Calculated properties

* 3R-silver indium oxide: HSE06+D3 theoretical band gap 1.70 eV [measured: band gap = 2.05 eV (3-layer polytype, powder, diffuse reflectance)]
* Zr$_6$Ir$_7$Ga$_{16}$ (space group Fm-3m, No. 225), (211) slab: r2SCAN surface energy 1.58 J/m²
* antifluorite rubidium monoxide (space group Fm-3m, No. 225): HSE06 theoretical band gap 2.69 eV
* Ca3CePt4 (space group Pm): r2SCAN shear modulus 29 GPa, Young's modulus 78 GPa
* orthorhombic calcium zirconium oxide: HSE06 complexity factor of the electrons in HSE06 0.9, electron mass in HSE06, in the lightest direction 0.76 mₑ, electron mass in HSE06, in the heaviest direction 1.15 mₑ, least vertical distance from the electrons' band to the next, near its edge, in HSE06 0.11 eV, assured complexity factor of the electrons in HSE06 0.9, assured density-of-states mass of the electrons in HSE06 0.87 mₑ
* Ho$_2$NiIn (space group P4/mmm, No. 123), (102) slab: RPBE adsorption energy of H by RPBE -0.608 eV, adsorption energy of CO by RPBE -1.46 eV, adsorption energy of H less that of CO by RPBE 0.85 eV
* Ca4Ta6O19 (space group I23): HSE06 theoretical least direct gap 4.35 eV, theoretical band gap with spin-orbit coupling 4.36 eV, density 6.46 g/cm³, energy above competing phases 103 meV/atom
* rock-salt titanium monocarbide (space group Fm-3m, No. 225): LDA shear modulus 198 GPa, Young's modulus 482 GPa [measured: shear modulus = 183 GPa (polycrystal, 298 K), Young's modulus = 470 GPa (fcc)]
* HfWSi (space group Pnma, No. 62), (210) slab: r2SCAN work function 4.49 eV
* CaIr$_2$P$_2$ (space group P3$_2$21, No. 154): r2SCAN density 9.07 g/cm³, energy above competing phases -28 meV/atom, cohesive energy 5.64 eV/atom
* HfTa5C6 (space group C2/m), dilute Cu solute: r2SCAN heat of solution of Cu 2.58 eV, heat of solution of Cu at saturation 2.58 eV, change of volume by one atom of Cu -2.1 Å³, excess of the heat at saturation over that from the element 0.00 eV
* Co$_2$Ir (space group Cmcm, No. 63), (130) slab, nonmagnetic calculation: r2SCAN+rVV10 surface energy 3.07 J/m²
* Ba17Cr12RhS36 (space group P1): HSE06 density 4.49 g/cm³, energy above competing phases 70 meV/atom
* Li$_2$SrGeS$_4$ (space group I-42m, No. 121): evGW0 from r2SCAN least direct gap by evGW0 4.32 eV [measured: band gap = 3.75 eV (powder, optical absorption edge)]
* 12R-Ba$_4$ZrRu$_3$O$_{12}$: HSE06 theoretical least direct gap 1.37 eV
* ordered Hg$_{0.5}$Zn$_{0.5}$Se (space group P-4m2, No. 115): G0W0@r2SCAN (with r2SCAN's spin-orbit coupling added) theoretical least direct gap by G0W0 with spin-orbit coupling 0.83 eV, theoretical excess of the least direct gap over the band gap by G0W0 with spin-orbit coupling 0.00 eV